Simulation summary

compound & space group & system & observed & theory & remark & result \\
\hline
La₂TiIr₄Ge₃ & #115 & neutral H interstitial defect (Hᵢ), 30-atom cell & - & AM05 & - & density of states within about 0.4 eV of the Fermi level 0.662 states/eV per atom \\
NbSiSe & P4/nmm & sheet, 1 layer & - & r2SCAN+D3(BJ) & doubtful & work function 4.61 eV \\
HfTi₂N (100) & #65 & 9.1 Å film & - & MACE-MPA-0 (machine-learned potential) & - & surface energy 1.63 J/m2 \\
In3GaP4 & I-42m & - & In0.75Ga0.25P (P63mc): band gap 1.6 eV (nanostructure, 10 K, photoluminescence assigned to band-to-band emission) & DFT-HSE06 & - & calculated widest gap near the Fermi level 1.636 eV; calculated gap between filled and empty levels 1.636 eV \\
CdS & #136 & - & CdS (F-43m): volume 24.81 Å³/atom (diffraction) & DFT-r2SCAN & doubtful & volume 26.7 Å³/atom \\
Ta₄Nb₃ (0001) & #166 & 13.2 Å film & - & v2-sregTM & - & density of states within about 0.2 eV of the Fermi level 1.230 states/eV per atom \\
Rh₂Ni₂AsP & #99 & - & - & AM05 & doubtful: the average over energy may be far from the value at the Fermi level itself, and can even change the other way & density of states within about 0.4 eV of the Fermi level 0.231 states/eV per atom \\
CsAlH2 & Cmcm & (100) surface, 5.9 Å film & - & DFT-HSE06 & - & calculated smallest direct gap 0.896 eV \\
WPt₂ & #71 & Ca atom occupying a Pt lattice site (CaPt), 25% Ca & - & MS-PBEl & - & density of states within about 0.4 eV of the Fermi level 0.723 states/eV per atom \\
La₃Pt₂Ge₄ (010) & #12 & 6.5 Å film & - & DFT-r2SCAN & - & mean distance to the nearest neighbour 2.654 Å; distance between the film's outermost nuclei 4.637 Å; shortest distance between two atoms 2.391 Å \\
Ca₂NbN₃ & #15 & - & - & DFT-r2SCAN & - & mean electron mass 0.54 m_e \\
Cu₂ZnSiSSe₃ (010) & #8 & 7.7 Å film & - & HSEsol & - & calculated band gap 2.28 eV \\
TaMoSi (101̄0) & #189 & 11.9 Å film & - & r2SCAN+SOC & - & work function 4.48 eV \\
InBi & #129 & S atom occupying a Bi lattice site (SBi), 1 in 16 & - & DFT-PBEsol & - & substitution energy -0.46 eV \\
Ba₃Hg₁₀In & #12 & neutral vacant Ba site (VBa) (18-fold site), 28-atom cell & - & DFT-r2SCAN & - & mean outward shift of the defect site's first shell of neighbours -0.031 Å; largest shift of a host atom 0.137 Å \\
In₆Al₃GaP₂As₈ & #5 & - & - & DFT-r2SCAN & - & energy of formation -0.46 eV/atom \\